formula & symmetry & theory & mean atomic volume [A^3/atom] & measured \\
\hline
pyrite-type FeSe$_{2}$ & - & r²SCAN & 16.0 & FeSe2 (Pnnm): volume 16.51 Å³/atom (148 K, diffraction) \\
La$_{3}$Si$_{3}$F$_{2}$ & Cmcm, orthorhombic & r2SCAN+rVV10 & 20.8 & - \\
PbO & Pbcm, orthorhombic & HSE06 & 21.7 & volume 19.08 Å³/atom (diffraction) \\
BaLaNi$_{3}$As$_{3}$O & P4/nmm, tetragonal & r²SCAN & 18.9 & - \\
CsSbO$_{2}$ & C2/c, monoclinic & r2SCAN+rVV10 & 23.1 & - \\
Zn$_{3}$ScAlO$_{6}$ & R3m, rhombohedral & r²SCAN & 11.2 & - \\
LaAu5 & F-43m & r²SCAN & 20.4 & - \\
Ti2AlO & R-3m & r²SCAN & 12.9 & - \\
K2SiO3 & Cmcm & r2SCAN+rVV10 & 16.2 & K2SiO3 (P21/c): volume 16.80 Å³/atom (diffraction) \\
SbSeBr & Pnma, orthorhombic & r2SCAN+D4 & 29.4 & - \\
PbWO$_{4}$ & P2/c, monoclinic & r2SCAN+rVV10 & 14.8 & PbWO4 (I41/a): volume 14.99 Å³/atom (290 K, diffraction) \\
NaCa4Al3O9 & R-3 & r²SCAN & 13.4 & - \\
SrPd$_{2}$Bi$_{2}$ & P4/nmm, tetragonal & PBE & 26.3 & - \\
CsF5 & Imm2 & r²SCAN & 17.9 & - \\
PbInNbS$_{2}$ & R3m, rhombohedral & PBEsol & 22.1 & - \\
GaSiP & Imm2 & HSE06 & 20.3 & - \\